{"formula": "L12 TiZn₃", "case": "under uniaxial strain of +2% in the [110] direction", "xc": "LDA", "computed electronic band gap [eV]": 0.00}
{"formula": "HgBeS₂", "sg": "P3m1", "xc": "PBEsol", "ρ_calc [g/cc]": 5.918, "average distance from each atom to its closest neighbor [Å]": 2.194, "unit-cell parameter a [Å]": 3.714, "length of lattice vector c [Å]": 6.429, "average distance from the Be site to its 4 nearest neighbors [Å]": 2.185}
{"formula": "Hf3S2Se2Te2", "case": "sheet, +1% biaxial strain in its plane", "xc": "r2SCAN", "ionisation energy [eV]": 4.92}
{"formula": "V₂GeO₂", "case": "sheet", "xc": "PBEsol", "electron work function [eV]": 5.38}
{"formula": "BaPbTi2O6", "sg": "Amm2", "xc": "AM05", "average volume per atom [Å³ per atom]": 12.6}
{"formula": "ZrOS (zirconium oxide sulfide)", "sg": "P3m1", "xc": "vdW-DF", "harmonic average of the effective mass of holes over crystal directions [m0]": 0.527, "shear modulus (VRH average) [GPa]": 26.98, "Young's modulus E in the Hill approximation [GPa]": 68.14, "elastic tensor component C11 [GPa]": 215.6, "elastic tensor component C12 [GPa]": 59.96}
{"formula": "YCN", "sg": "C2/m", "xc": "r2SCAN", "computed electronic band gap [eV]": 0.86}
{"formula": "CaV₂O₆ (calcium metavanadate)", "sg": "C2/m", "xc": "PBEsol", "computed direct gap Eg,dir [eV]": 2.745}
{"formula": "Sn₆SiO₈", "sg": "P6₃mc", "xc": "SevenNet-l3i5 (machine-learned potential)", "average volume per atom [Å³ per atom]": 19.1, "measured": "volume = 18.77 Å³/atom (diffraction)"}
{"formula": "MnSb₂Se₄", "sg": "C2/m", "case": "magnetic ordering: ferromagnetic", "xc": "rVV10", "total magnetic moment per atom [μB/atom]": 0.71}
{"formula": "TaSbO₅", "sg": "Amm2", "xc": "PBEsol", "average electron effective mass [m0]": 0.47}
{"formula": "Li3Cu", "sg": "Pm-3m", "case": "on the lattice of Au3Cu", "xc": "PBEsol", "density of states within about 0.2 eV of the Fermi energy [states/eV per atom]": 0.379, "average vF [10⁵ m/s]": 6.229}
{"formula": "MoFeNi₂", "sg": "Pmmm", "case": "under biaxial strain of +2% in the (001) plane", "xc": "MACE-MPA-0 (machine-learned potential)", "energy difference ΔE with respect to the unstrained lattice [meV atom⁻¹]": 10.95, "avg. in-plane stress (+ = tension) [GPa]": 7.039}
{"formula": "SnSi7C8", "sg": "Cm", "case": "at 9 GPa", "xc": "r2SCAN", "average volume per atom [Å³ per atom]": 10.5}
{"formula": "ZrN (zirconium(III) nitride)", "sg": "P6₃/mmc", "case": "under biaxial strain of +0.8% in the (0001) plane", "xc": "r2SCAN", "density of states within about 0.2 eV of the Fermi energy [states/eV per atom]": 0.260, "energy difference ΔE with respect to the unstrained lattice [meV atom⁻¹]": 2.680, "avg. in-plane stress (+ = tension) [GPa]": 4.713}
{"formula": "SrAl2ZrO6", "sg": "Imm2", "xc": "PBEsol", "ρ_calc [g/cc]": 5.309, "average distance from each atom to its closest neighbor [Å]": 1.955, "unit-cell parameter a [Å]": 5.301, "cell length b [Å]": 7.422, "length of lattice vector c [Å]": 5.227, "average distance from the Sr site to its 5 nearest neighbors [Å]": 2.454}
{"formula": "ordered Ge₀.₅Sn₀.₅MoTe₃", "sg": "R3", "case": "(0001)-plane biaxial strain: -1.5%, cell clamped out of plane", "xc": "LDA", "total magnetic moment per atom [μB/atom]": 0.00}
{"formula": "ordered NaCl₀.₇₅Br₀.₂₅", "sg": "I4/mmm", "case": "under biaxial strain of -0.75% in the (100) plane", "xc": "HSE06@PBE", "computed direct gap Eg,dir [eV]": 5.960}
{"formula": "Ba₃Ca₃InBiO₂", "sg": "P-4m2", "xc": "SevenNet-0 (machine-learned potential)", "average volume per atom [Å³ per atom]": 28.9}
{"formula": "ordered SrHf₀.₅Ti₀.₅O₃", "sg": "P4/mmm", "case": "at 6 GPa", "xc": "r2SCAN", "remark": "doubtful", "harmonic average of the effective mass of holes over crystal directions [m0]": 1.221}
{"formula": "ordered Cd₀.₄Hg₀.₄Zn₀.₂Te", "sg": "R3m", "case": "under biaxial strain of -0.75% in the (0001) plane", "xc": "PBE", "energy difference ΔE with respect to the unstrained lattice [meV atom⁻¹]": 0.947, "avg. in-plane stress (+ = tension) [GPa]": -0.515}
{"formula": "Ga₃PAs₂", "sg": "I-4m2", "xc": "PBE", "average volume per atom [Å³ per atom]": 22.7}
{"formula": "Na₂V₃S₆Te", "sg": "P-62m", "xc": "PET-MAD-S 1.6 (machine-learned potential)", "lowest zone-centre optic mode frequency (negative when imaginary) [1/cm]": 47.69}
{"formula": "CsYHf₂O₆", "sg": "P4/mmm", "xc": "SCAN", "computed direct gap Eg,dir [eV]": 3.721}
{"formula": "BVO₄", "sg": "I-4", "case": "at 4 GPa", "xc": "r2SCAN", "remark": "doubtful", "harmonic average of the effective mass of holes over crystal directions [m0]": 2.863}
{"formula": "TaVN₂", "sg": "P-6m2", "case": "under biaxial strain of +2% in the (0001) plane", "xc": "r2SCAN", "remark": "without LO-TO splitting", "highest optical phonon frequency at Γ [1/cm]": 629}
{"formula": "HfTaNb₂Si₄", "sg": "Pmmm", "xc": "WC", "computed electronic band gap [eV]": 0.00}
{"formula": "WSiC₂", "sg": "Cm", "xc": "PBEsol", "formation energy from the elements [eV atom⁻¹]": 0.29}
{"formula": "NbSSe", "sg": "P-6m2", "case": "-1.5% uniaxial strain along [0001]", "xc": "LDA", "energy difference ΔE with respect to the unstrained lattice [meV atom⁻¹]": 1.020, "uniaxial stress σ (positive in tension) [GPa]": -1.198}
{"formula": "ilmenite-type MnGeO3", "sg": "R-3", "xc": "r2SCAN", "maximum atom-resolved spin moment [Bohr magnetons]": 4.507, "measured": "ordered moment = 4.6 μB (for Mn, 4.2 K, time-of-flight neutron powder diffraction)"}
{"formula": "GaAlAsSb", "sg": "P3m1", "case": "+0.8% uniaxial strain along [0001]", "xc": "WC", "remark": "doubtful: the gap is so narrow that the bands may be crossed or inverted", "computed direct gap Eg,dir [eV]": 0.059}
{"formula": "LiCoO₂ (lithium cobalt dioxide)", "sg": "P6₃mc", "xc": "GW (G0W0 from PBE)", "computed direct gap Eg,dir [eV]": 1.954}